Simulation summary

Compound; Symmetry; System; Functional; Remark; Result; experimental value
TaMoN2; P-6; -; revPBE; -; average DOS within approximately ±0.4 eV of the Fermi level 0.512 states/eV per atom; -
ordered Zr₀.₅Ti₀.₅O₂(100) slab; Pmma; d_slab = 9.7 Å; PBE; -; valence band maximum below the vacuum level 6.51 eV; -
TiNiSi₂(100) slab; Pmn2₁; d_slab = 5.7 Å; PBE; -; surface energy 1.41 J m⁻²; -
ordered In₀.₈Al₀.₂P₀.₈As₀.₂; Cm; -; r2SCAN; -; volume per atom 25.1 Å³ per atom; -
ordered In₀.₅Ga₀.₅Te(112̄0) slab; R3̄m; d_slab = 4.2 Å; LDA; -; "average nearest-neighbor distance 2.764 Å; extent of the slab's atomic coordinates along the surface normal 2.573 Å; separation of the closest pair of atoms 2.646 Å"; -
layered perovskite KLaTiO₄(100) slab; -; d_slab = 9.5 Å; PBEsol; -; E_vac − E_CBM 1.98 eV; -
SnSeS; Imma; -; PBEsol; -; "unit cell dimension a 7.396 Å; b 7.633 Å; length of lattice vector c 10.53 Å; density 5.132 g/cm³; average nearest-neighbor distance 2.623 Å; separation of the closest pair of atoms 2.585 Å"; -
Ba2ScTaO6; P4/mmm; -; PBE; -; "unit cell dimension a 4.127 Å; length of lattice vector c 8.389 Å"; -
ordered Al₀.₇₅In₀.₂₅As₀.₅Sb₀.₅; Fmm2; -; PBEsol; -; electron effective mass 0.08 m0; -
CoCuAl₂; P4/mmm; neutral aluminum-on-copper antisite defect, 32-atom supercell; PBEsol; -; "average outward displacement of the defect's nearest neighbors 0.019 Å; maximum change in position of a host atom 0.096 Å"; -
chalcopyrite magnesium silicon arsenide(110) slab; I4̄2d; d_slab = 4.2 Å; HSEsol; -; calculated minimum direct band gap 1.845 eV; bulk MgSiAs2 (I-42d): band gap = 1.83 eV
Hf₂CoCu; P4/mmm; -; r2SCAN; -; average DOS within approximately ±0.4 eV of the Fermi level 0.809 states/eV per atom; -
HfSeTe; P3m1; atomically thin sheet, thickness of 5 layers; PBE+D3(BJ); -; average DOS within approximately ±0.2 eV of the Fermi level 0.219 states/eV per atom; -
δ-AuSn(112̄0) slab; P6₃/mmc; d_slab = 4.3 Å; LDA; -; average DOS within approximately ±0.2 eV of the Fermi level 0.428 states/eV per atom; -
Si₅GeP₆; -; atomically thin sheet; revTPSS; doubtful: the result may have an error that comes from the set-up or the analysis; E_vac − E_CBM 3.95 eV; -
ordered Cs₁.₅K₀.₅PdCl₄; Fmmm; -; PET-OMAD-S (machine-learned potential); -; bulk modulus B 12 GPa; -